DFT results

Crystal  Symmetry  Case  Theory  Remark  Result  observed
fcc Pd  -  -  WC  -  volume per atom 14.6 Å³/atom  volume 14.75 Å³/atom (diffraction)
nitratine (NaNO3)  #167  +0.5% uniaxial strain parallel to [11-20]  r²SCAN  -  m_e* 2.52 m₀  -
CdZnSeTe  #25  -2.4% (100) biaxial strain  B3LYP  -  calculated band-gap energy 1.80 eV  -
Al3GaS6  #146  +2.25% uniaxial strain parallel to [0001]  PBE  without LO-TO splitting  highest optical phonon frequency at Γ 374 1/cm  -